{"formula": "Hf2CH", "sg": "#166", "xc": "DFT (PBEsol)", "calculated band gap [eV]": 0.0}
{"formula": "ordered GaAs0.25Sb0.75", "sg": "#215", "xc": "r2SCAN meta-GGA", "remark": "doubtful: the gap is so narrow that the bands may be crossed or inverted", "calculated band gap [eV]": 0.1, "lab value": "GaAs0.25Sb0.75 (alloy, F-43m): band gap = 0.68 eV (polycrystal, 300 K, optical)"}
{"formula": "NaSbBr2Cl2", "sg": "#6", "case": "biaxial ε∥ = +1%, (100) plane", "xc": "DFT-LDA", "calculated band gap [eV]": 1.6}
{"formula": "LiSrGaP2 (lithium strontium gallium phosphide)", "sg": "#119", "case": "+2% axial strain in the [110] direction", "xc": "DFT (PBE)", "calculated band gap [eV]": 0.7}
{"formula": "Ga8SnGeO16", "sg": "P-1", "case": "-2% biaxial strain in the (010) plane", "xc": "HSE06@PBE", "calculated band gap [eV]": 4.1}
{"formula": "GeSi2O6", "sg": "#21", "xc": "PW91", "calculated band gap [eV]": 4.6}
{"formula": "Ni3AgN", "sg": "P4/mmm", "case": "on the lattice of Mn3AgN", "xc": "HSE03", "calculated band gap [eV]": 0.0}
{"formula": "carbon (C)", "sg": "#69", "case": "strained +1.5% in shear between [010] and [001]", "xc": "GFN1-xTB (tight binding)", "calculated band gap [eV]": 0.0, "lab value": "unstrained C (diamond, Fd-3m): band gap = 5.48 eV (298 K)"}
{"formula": "Mg2AsCl", "sg": "#156", "case": "biaxial ε∥ = +1.2%, (0001) plane", "xc": "HSE06@PBE", "calculated band gap [eV]": 2.1}
{"formula": "Ge2As2Te5", "sg": "#164", "xc": "GW (G0W0 from PBE)", "remark": "doubtful: the k-points may have missed a band edge, or a crossing of bands", "calculated band gap [eV]": 0.4}
{"formula": "Pb2ZnN2", "sg": "I4/mmm", "case": "at 2.5 GPa", "xc": "r2SCAN meta-GGA", "calculated band gap [eV]": 0.0}
{"formula": "germanium monosulfide (GeS)", "sg": "#225", "xc": "optB88-vdW", "remark": "doubtful: the gap is so narrow that the bands may be crossed or inverted", "calculated band gap [eV]": 0.1, "lab value": "GeS (phase not stated): band gap = 1.65 eV (direct)"}
{"formula": "LiC (lithium carbide)", "sg": "#71", "case": "biaxial ε∥ = +2%, (001) plane", "xc": "HSE06@PBE", "calculated band gap [eV]": 4.8}
{"formula": "Na3MgYSe4 (sodium magnesium yttrium selenide)", "sg": "#215", "xc": "DFT (PBE)", "calculated band gap [eV]": 2.1}
{"formula": "GaB3SbAs3", "sg": "#160", "case": "Cm ordering, 50% unlike pairs", "xc": "HSE06 hybrid DFT", "remark": "doubtful: the step to a band edge, which was taken from another method's bands, may not hold here", "calculated band gap [eV]": 0.4}
{"formula": "HfZrO4", "sg": "I-4m2", "xc": "HSE06+D3(BJ)-ATM", "calculated band gap [eV]": 5.7}
{"formula": "ScPb2NbO6", "sg": "Amm2", "case": "-1.5% biaxial strain in the (100) plane", "xc": "DFT (PBEsol)", "calculated band gap [eV]": 2.7, "lab value": "unstrained ScPb2NbO6 (alloy, Pm-3m): band gap = 3.2 eV (optical absorption edge)"}
{"formula": "KLaHf2O6 (potassium lanthanum hafnium oxide)", "sg": "#25", "xc": "GW (G0W0 from PBE)", "calculated band gap [eV]": 5.4}
{"formula": "HfTe2I2", "case": "sheet", "xc": "r2SCAN meta-GGA", "calculated band gap [eV]": 1.4}
{"formula": "B2 AuMg", "xc": "revPBE", "calculated band gap [eV]": 0.0}
{"formula": "InGa2Al3N6 (indium gallium aluminum nitride)", "sg": "#156", "case": "-2% axial strain in the [0001] direction", "xc": "HSE06@PBE", "calculated band gap [eV]": 2.5}
{"formula": "Ti6BSi2", "sg": "#189", "case": "biaxial ε∥ = +3%, (0001) plane", "xc": "r2SCAN meta-GGA", "calculated band gap [eV]": 0.0}
{"formula": "ordered MoSe1.5Te0.5", "sg": "#156", "case": "under 4 GPa", "xc": "LAK", "calculated band gap [eV]": 0.6, "lab value": "MoSe1.5Te0.5 (alloy, P63/mmc): optical gap = 1.42 eV (1 layer, photoluminescence peak)"}
{"formula": "CuMnP (copper manganese phosphide)", "sg": "#129", "case": "+1.2% axial strain in the [100] direction", "xc": "WC", "calculated band gap [eV]": 0.0}